With r2SCAN+rVV10, we obtain for Ruddlesden-Popper Ba₃Zr₂S₇ in I4/mmm a volume per atom of 26.6 Å3/atom. Measurements on Ba3Zr2S7 (I4/mmm) find a volume of 26.55 Å³/atom (295 K, diffraction). With vdW-DF3-opt2, we obtain for hexagonal Sc₄SbTe₃ in P6₃/mmc a volume per atom of 25.1 Å3/atom. Calculations on monoclinic InAlSeS₂ in Cc with r2SCAN yield a volume per atom of 24.8 Å3/atom. Calculations on La2PbSi2 in Cmmm with r2SCAN+rVV10 yield a volume per atom of 25.9 Å3/atom. Calculations on SrBi2Te4 in R-3m with r2SCAN yield a volume per atom of 37.0 Å3/atom. Calculations on orthorhombic Ca₂BiMnO₆ in Cmc2₁ with r2SCAN yield a volume per atom of 14.5 Å3/atom. With r2SCAN, we obtain for VCo in Fd-3m a volume per atom of 11.8 Å3/atom. With r2SCAN, we obtain for orthorhombic Sc₃AuO in Imma a volume per atom of 16.6 Å3/atom. With HSE06, we obtain for monoclinic Cu₂CdSiTeS₃ in Cm a volume per atom of 21.4 Å3/atom. Calculations on rhombohedral InSbTe₂ in R-3m with r2SCAN+rVV10 yield a volume per atom of 31.3 Å3/atom. With r2SCAN+rVV10, we obtain for trigonal Rb₃LaSb₂O₆ in P-3m1 a volume per atom of 20.9 Å3/atom. Calculations on cubic Sc₂Ni in Fd-3m with r2SCAN+rVV10 yield a volume per atom of 18.1 Å3/atom. Calculations on Y3Pd4 in R-3 (no spin) with r2SCAN yield a volume per atom of 20.6 Å3/atom. Calculations on orthorhombic Ba₃Sc(CO₃)F₇ in Pnma (spin polarisation off) with HSE06+D3 yield a volume per atom of 15.1 Å3/atom. In the lab, Ba3Sc(CO3)F7 (Cmcm) shows a volume of 15.43 Å³/atom (diffraction). Calculations on hexagonal indium monotelluride in P6₃/mmc with r2SCAN+rVV10 yield a volume per atom of 35.9 Å3/atom. As measured, InTe (Fm-3m) has a volume of 29.22 Å³/atom (diffraction). Calculations on monoclinic Ce₂AlVO₆ in P2₁/c with r2SCAN+U yield a volume per atom of 11.4 Å3/atom. Calculations on orthorhombic K₂PtAs₂ in Cmcm with HSE06 yield a volume per atom of 28.7 Å3/atom. With r2SCAN+rVV10, we obtain for SrSn3Se4 in Pm-3m a volume per atom of 27.8 Å3/atom. Calculations on orthorhombic magnesium chromate in Cmcm with r2SCAN yield a volume per atom of 12.1 Å3/atom. When it is measured, the volume is 11.78 Å³/atom (diffraction). With r2SCAN, we obtain for TiTaCu in P4/nmm a volume per atom of 15.5 Å3/atom. Calculations on cubic Mn₄Ir₇Ge₆ in Im-3m with r2SCAN yield a volume per atom of 15.3 Å3/atom. With PBEsol, we obtain for hexagonal LaGa₂ in P6/mmm a volume per atom of 23.1 Å3/atom. Measurements on it find a volume of 23.72 Å³/atom (293 K, diffraction). With r2SCAN, we obtain for monoclinic Mn₂Au₅ in C2/m a volume per atom of 16.9 Å3/atom. As measured, it has a volume of 16.67 Å³/atom (diffraction). Calculations on LiTi2S4 in C2/m with r2SCAN yield a volume per atom of 18.0 Å3/atom.